DFT results

Within MACE-MPA-0 (machine-learned potential), Y2Pt2AsSb [R3m] is found to have an elastic stiffness c44 of 26.83 GPa, a ν_VRH of 0.359, a longitudinal wave speed cL in a polycrystal of 4.014 km/s, a polycrystalline transverse sound velocity of 1.885 km/s and a θD from elastic constants of 222.1 K.
Within SevenNet-0 (machine-learned potential), IrMn [P4/mmm] (remark: not the ground state) is found to have a shear modulus (VRH average) of 83.22 GPa, a VRH Young's modulus of 221.0 GPa, an elastic stiffness c11 of 388.4 GPa, an elastic stiffness c12 of 68.16 GPa, an elastic stiffness c13 of 163.8 GPa and an elastic stiffness c33 of 372.4 GPa.
In experiments on ZnS (P63mc), the volume is 19.81 Å³/atom (4-layer polytype, diffraction). Within PET-OMat-S (machine-learned potential), 4H-ZnS is found to have an atomic volume of 20.2 Å3/atom.
As measured, HfO2 (monoclinic, P21/c) has a band gap of 6.0 eV (approximate). HfO2 [P42/nmc, No. 137] was studied in GW (G₀W₀@PBE), where its calculated band gap equals 6.02 eV.